Formula, Symmetry, Case, Theory, Remark, Highest Γ-point phonon frequency [cm⁻¹], experiment
ordered Mg0.2Cd0.4Zn0.4O, R3m, (10-10) plane strained biaxially by +2%, SevenNet-0+D3(BJ) (machine-learned potential), without LO-TO splitting, 557, -
RbIn2BiI6, R3, -, PBEsol, without LO-TO splitting, 105, -
MgYPt2, Fm-3m, -, PET-MAD-S 1.6 (machine-learned potential), without LO-TO splitting, 230, -
ZrNi2P2, P-3m1, -, PBEsol, without LO-TO splitting, 384, -
CsK2Cu3As2, R-3m, under 8 GPa pressure, r²SCAN, without LO-TO splitting, 332, -
AlBiO4, Cmmm, -, PBEsol, without LO-TO splitting, 690, -
ZnInGaS4, I-4, -, r²SCAN, without LO-TO splitting, 361, -
YCuSn, P63mc, -, PET-OMAD-S (machine-learned potential), without LO-TO splitting, 191, -
antimonselite (antimony triselenide), -, (100) plane strained biaxially by -1%, PET-OMat-S+D3(BJ) (machine-learned potential), without LO-TO splitting, 214, "Sb2Se3 (Pnma): highest zone-centre phonon 213 cm⁻¹ (at 300 K, by Raman spectroscopy, on a single crystal)"
ZrNi6Si4, P-6m2, -, MACE-MPA-0 (machine-learned potential), without LO-TO splitting, 379, -
PtPdSi4, P4/mmm, -, LDA, without LO-TO splitting, 388, -
GeSi5C6, P31m, -, r²SCAN, without LO-TO splitting, 853, -
Cs2Al2As2S, C2/m, -, r²SCAN, without LO-TO splitting, 403, -
AgIn3As2S2, P-4m2, under 1.5 GPa pressure, LDA, without LO-TO splitting, 300, -
InGa2BAs4, R3m, -, HSE06, without LO-TO splitting, 645, -
ZrCu2Zn, Fm-3m, -, PBEsol, without LO-TO splitting, 225, -
BaMgPH, P63mc, -3% biaxial (0001) strain at constant perpendicular cell length, PET-OMAD-S+D3(BJ) (machine-learned potential), without LO-TO splitting, 1186, -
NiAuPb2, P-3m1, (10-10) plane strained biaxially by -2.4%, PET-MAD-S 1.6 (machine-learned potential), without LO-TO splitting, 224, -
PtCu, Pmmn, -, r²SCAN, without LO-TO splitting, 214, -
W3Si4, I4/mmm, -, r²SCAN, without LO-TO splitting, 443, -
BeZn3S4, R3m, uniaxial strain ∥ [1-100]: +1.6%, PBEsol, without LO-TO splitting, 591, -
Ba3Ti2S7, I4/mmm, at 0.5 GPa, PBEsol, without LO-TO splitting, 335, -
InBNP, P3m1, -, PBEsol, without LO-TO splitting, 924, -
ordered ZnS0.4Se0.2Te0.4, R3m, uniaxial strain ∥ [1-100]: +1.5%, HSE06, without LO-TO splitting, 324, -
CuTl3Sb2Te2, P-4m2, in the CuIn3Sb2Te2 lattice, PET-OMAD-S (machine-learned potential), without LO-TO splitting, 190, -
CuZn2GaTe4, I-42m, -, Hartree-Fock, without LO-TO splitting, 206, -
InAl5As3Bi3, P3m1, -, r²SCAN, without LO-TO splitting, 357, -
DyWO4, Cmmm, -, PET-OMat-S (machine-learned potential), without LO-TO splitting, 781, -
β-MoGe2, I4/mmm, -2.4% uniaxial strain along [100], PBEsol, without LO-TO splitting, 264, -
In3Ga2P4As, Imm2, -0.5% biaxial strain in the (001) plane, SevenNet-0 (machine-learned potential), without LO-TO splitting, 324, -
SrCu, R-3m, "ε = -3% along [0001], all other strain components zero", PBEsol, without LO-TO splitting, 189, -
C6H4ClNO2, P1, under 1 GPa pressure, HSE06+D3(BJ), without LO-TO splitting, 3256, -